1T-S2Ti; r²SCAN+D4; elongation of the equilibrium shape: 1; flatness of the equilibrium shape: 3.96; share of the equilibrium shape on its main form of face: 61 %; mean surface energy of the equilibrium shape: 0.31 J/m²; formation energy of a 5 nm particle: -1.453 eV per atom; sphericity of the equilibrium shape: 0.69
CdS4Zn3 in No. 121; HSE06; calculated least direct gap: 2.89 eV; calculated band gap with spin-orbit coupling: 2.86 eV; density: 4.28 g/cm³; energy above competing phases: 10 meV/atom; vs observed: Cd0.25Zn0.75S (alloy, P63mc): band gap = 3.2 eV (film, optical absorption)
CoIrV6 in No. 200; r²SCAN; bulk modulus: 233 GPa
C3Ta2V2 in No. 166, face: (0 0 1); r²SCAN; surface energy of the lowest termination of (001): 2.26 J/m²; work function of the lowest termination of (001): 4.41 eV
BiO12Sc6 in No. 148; r²SCAN (remark: the magnetic order is undecided); net moment: 0.05 μB/atom
Ba15P48Ti in No. 1; HSE06; calculated band gap: 1.83 eV
MAX-phase AlCHf2; r²SCAN; density: 9.93 g/cm³; cohesive energy: 6.75 eV/atom; states at Fermi level: 0.267 per eV per atom; vs observed: density = 9.94 g/cm³ (theoretical density from lattice parameters)
Au2BaS2 in No. 141; r²SCAN+rVV10; density: 7.50 g/cm³; energy above competing phases: -43 meV/atom; cohesive energy: 4.24 eV/atom
PdRb6Sn2 in No. 166; r²SCAN; density: 3.55 g/cm³; cohesive energy: 1.81 eV/atom; states at Fermi level: 0.35 per eV per atom
BaGe2Li3 in No. 12; r²SCAN; volume: 21.2 Å³/atom
Ca2PdAl3 in Cm; r²SCAN; shear modulus: 30 GPa; Young's modulus: 78 GPa
(0001) Ca7MnO48Ru16 surface in No. 162; r²SCAN; surface energy: 0.82 J/m2
K2NiF4-type CoO4Sr2; r²SCAN; shear modulus: 68 GPa; Young's modulus: 174 GPa
K4Zr5O12 in P-3m1; r²SCAN; depth of the self-trapped hole's level: 1.70 eV; hole self-trapping energy: 0.53 eV; depth of the level of a hole self-trapped on O: 1.70 eV
(1 0 0) AuCdSb surface in No. 216; RPBE; adsorption energy of H by RPBE: 0.29 eV; adsorption energy of OOH by RPBE: 3.906 eV; adsorption energy of H less that of OOH by RPBE: -3.61 eV
chalcopyrite GeMgP2; r²SCAN+rVV10; net moment: 0.00 μB/atom
Hg3O2Cl2 in P21/c, interstitial H; a hydrogen-like model (on r²SCAN's band mass) (remark: a hydrogen-like estimate); defect's deepest level by DD-RSH-CAM, from the nearer band edge: 0.02 eV; interstitial hydrogen's donor level below the conduction-band bottom, by DD-RSH-CAM: 0.02 eV
Co3Ni8O32P8Pb in No. 1; r²SCAN+U (remark: the magnetic order is undecided); net moment: 0.10 μB/atom
Ni2P3Ti4 in No. 38; PBEsol; calculated band gap: 0.00 eV
InNaO8W2 in No. 13; r²SCAN+rVV10; density: 7.21 g/cm³; energy above competing phases: -41 meV/atom; cohesive energy: 5.91 eV/atom; vs observed: density = 7.01 g/cm³ (single crystal)
SmGaTe2 in R-3m; r²SCAN; energy of formation: -1.08 eV/atom
Cs2GeSe3 in No. 12; r²SCAN; shear modulus: 6 GPa; Young's modulus: 15 GPa
Mg3Nb6O11 in No. 164; HSE06; calculated least direct gap: 1.71 eV; density: 5.72 g/cm³; energy above competing phases: -24 meV/atom
BeCr2O4 in No. 62, neutral vacancy on the Cr sublattice (V_{Cr}); r²SCAN+U; change of the net moment by a vacancy: 1.04 μB
Ni3O8V2 in No. 64; r²SCAN+U; volume: 10.7 Å³/atom; vs observed: volume = 10.70 Å³/atom (299 K, diffraction)
Ba3Si2As4 in C2/c; r²SCAN+rVV10; density: 4.69 g/cm³; energy above competing phases: -6 meV/atom; cohesive energy: 4.17 eV/atom
BrCd2Sb3 in No. 15; HSE06; calculated least direct gap: 1.73 eV; calculated band gap with spin-orbit coupling: 1.35 eV
K2MgS4Sn in No. 82; r²SCAN+rVV10; net moment: 0.00 μB/atom
OTi6 in No. 163; r²SCAN; adsorption energy of F by r2SCAN: -3.071 eV
VPd in P4/mmm; PBEsol; density: 9.60 g/cm³; energy above competing phases: 32 meV/atom; states at Fermi level: 0.91 per eV per atom
(0 0 1) C4TaTi4 surface in No. 87; r²SCAN (remark: on (001), N next to Ta, H to C and Ta); barrier to splitting adsorbed NH3 in r2SCAN: 0.90 eV; transition-state energy for splitting NH3 in r2SCAN: -0.161 eV
AgCrO8S2 in No. 12; r²SCAN+rVV10; energy of formation: -1.55 eV/atom